Q: What does HSE06@PBE give for As1 Na1 Zn1 [P4/nmm] (-2.25% biaxial strain in the (001) plane, other dimensions held)?
A: The calculated direct band gap is 1.325 eV.

Q: What does PET-OMAD-S (machine-learned potential) give for Ba1 S4 Sr3 [Pm-3m]?
A: The compression modulus is 49 GPa.

Q: What does GGA-PBEsol give for wurtzite InN [P63mc] (at 6 GPa)?
A: The lattice parameter along the a axis is 3.493 Å, the lattice parameter c is 5.635 Å, the density ρ is 7.186 g/cc, the average nearest-neighbor distance is 2.128 Å, the shortest N–neighbor distance in the first coordination shell is 2.128 Å and the longest N–neighbour distance in the first coordination sphere is 2.137 Å.
Experimentally, InN (P63mc) at ambient pressure has a density of 6.81 g/cm³ (298 K). Experimentally, InN (hexagonal, P63mc) at ambient pressure has a = 3.533, c = 5.693 Å.

Q: What does r²SCAN give for hcp Zn [P63/mmc] (at 4 GPa)?
A: The mean atomic volume is 13.9 Å^3/atom.
Experimentally, Zn (P63/mmc) at ambient pressure has a volume of 15.21 Å³/atom (diffraction).

Task: estimate the GGA-PBEsol result for Ag1 La1 Sb2 [P4/nmm] (at 8 GPa) (remark: without LO-TO splitting).
Answer: highest phonon wavenumber at q = 0 (without LO–TO splitting) 189 cm^-1
In experiments on Ag1 La1 Sb2 (P4/nmm) at ambient pressure, the highest zone-centre phonon is 151 cm⁻¹ (single crystal, 295 K, Raman).

Q: What does rSCAN give for diamond-cubic Ge [Fd-3m]?
A: The calculated direct band gap is 0.344 eV.

Task: estimate the GGA-PBEsol result for zinc blende CdTe [F-43m].
Answer: isotropic average of the lattice thermal conductivity tensor at 300 K 6.366 W/m·K and average lattice thermal conductivity of the isotopically pure crystal at 300 K 6.529 W/m·K
Measurements on it find a thermal conductivity of 0.06 W/(cm K) (zincblende).

Q: What does GGA-PBEsol give for C1 Hf2 P1 [P-3m1]?
A: The compression modulus is 186 GPa.

Task: estimate the GGA-PBEsol result for Ga1 Li1 [Fd-3m].
Answer: G_VRH 32.08 GPa, modulus of elasticity (Hill average) 78.71 GPa, elastic modulus C11 69.49 GPa, elastic modulus C12 37.27 GPa, elastic modulus C44 50.73 GPa and polycrystalline Poisson's ratio ν (Hill average) 0.227

Task: estimate the r²SCAN result for hexagonal ZnS (-3% biaxial strain in the (11-20) plane).
Answer: electron effective mass m* 0.21 m_0
Experiment gives unstrained ZnS (P63mc) an electron mass of 0.28 m_e (experimental value quoted from Madelung's 1992 compilation).

Q: What does LDA give for hcp Cd (at 3 GPa)?
A: The mean atomic volume is 19.5 Å^3/atom.
Experiment gives Cd (P63/mmc) at ambient pressure a volume of 21.59 Å³/atom (diffraction).

Q: What does GGA-PBEsol give for fcc Ag (at 6 GPa)?
A: The polycrystalline Poisson's ratio ν (Hill average) is 0.370, the longitudinal acoustic velocity (polycrystalline average) is 4.350 km s⁻¹, the speed of sound (shear waves, polycrystal) is 1.977 km s⁻¹ and the Debye temperature (elastic) is 263.6 K.
Measurements on Ag (Fm-3m) at ambient pressure find a longitudinal speed of sound of 3704 m/s (isotropic, derived from tabulated elastic moduli), a transverse speed of sound of 1.61 km/s (polycrystal, 295 K) and a Debye temperature of 215 K (representative value). Measurements on Ag (fcc, Fm-3m) at ambient pressure find a Poisson's ratio of 0.38.

Task: estimate the GGA-PBEsol result for Ca1 Tl1 [Pm-3m] (on the lattice of CaHg).
Answer: average nearest-neighbor distance 3.220 Å and average of the 8 shortest interatomic distances from the Tl site 3.220 Å

Task: estimate the GGA-PBEsol result for MgZnO2 [P3m1] (+1.5% biaxial strain in the (0001) plane, other dimensions held).
Answer: average nearest-neighbor distance 1.992 Å, shortest Mg–neighbor distance in the first coordination shell 1.987 Å and longest Mg–neighbour distance in the first coordination sphere 2.009 Å

Task: estimate the GGA-PBEsol result for C4 Si3 Ti1 [P-4m2] (+2% biaxial strain in the (001) plane).
Answer: electron effective mass m* 0.39 m_0

Q: What does GGA-PBE give for NaScSe2 [R-3m]?
A: The electron effective mass m* is 0.69 m_0.